Calculated properties

Crystal; Space group; Case; Theory; Volume per atom [Å^3/atom]; measured
stannite SnCdCu2Se4; -; +3% uniaxial strain parallel to [001]; DFT (r2SCAN); 25; unstrained SnCdCu2Se4 (I-42m): volume 24.26 Å³/atom (diffraction)
Ga7As6P; I-4m2; -; DFT (PBEsol); 22; -
Zr3ScAu4 intermetallic; I4mm; -; MACE-MPA-0 (machine-learned potential); 20; -
ScIrCoGa intermetallic; F-43m; -; WC; 14; -
K2MgZrS4; P2/m; -; PET-MAD-S 1.6 (machine-learned potential); 23; -
B6P2AsSb3; P3m1; -0.8% biaxial strain in the (10-10) plane; DFT (PBEsol); 15; -
CuAuSn; F-43m; -; r2SCAN-L; 20; -
In2Ga2AlSb5 (indium gallium aluminum antimonide); R3m; -; DFT (PBEsol); 31; -
B2AsP; P-4m2; -; MS2; 13; -
Pt2TiSe4Te2; P-3m1; +1% uniaxial strain parallel to [11-20]; r2SCAN+D3(BJ); 23; -
V6RhCo intermetallic; Pm-3; -; DFT (PBEsol); 13; -
Mg2CdZnTe4 (magnesium cadmium zinc telluride); P3m1; -; PBEsol+U; 32; -